DFT results

Within GGA-PBEsol, 2H-LiNbS2 (remark: without LO-TO splitting) is found to have a highest Γ-point phonon frequency of 469 cm^-1.
AgAuO (Cmme) was studied in PBE+D4, where its theoretical direct band gap equals 0.609 eV.
Within LAK, CoNi3Pt8 (Pm-3m) is found to have a magnetic moment of 0.8 Bohr magnetons per atom.
inverse perovskite Ca3SnO was studied in MACE-MPA-0 (machine-learned potential), where its ΔE_f equals -1.7 eV atom⁻¹.
moschelite (HgI) (I4/mmm) (at 3 GPa) was studied in SevenNet-0+D3(BJ) (machine-learned potential), where its average volume per atom equals 31 Å3/atom. Experiment gives HgI (I4/mmm) at ambient pressure a volume of 35.39 Å³/atom (diffraction).
Al1 Co1 Ni1 (P3m1) (-0.75% biaxial strain in the (10-10) plane) was studied in EAM (force field), where its energy relative to the unstrained structure equals 1.150 meV atom⁻¹ and its average in-plane stress (tensile positive) equals -2.119 GPa.
Within r²SCAN, ordered TiSn0.5Si0.5O4 (Pmmm) is found to have a largest O–ligand distance in the first coordination shell of 2.080 Å.
Within LAK, ordered Sn0.75Si0.25O2 (P2/m) is found to have a theoretical E_gap of 2.6 eV.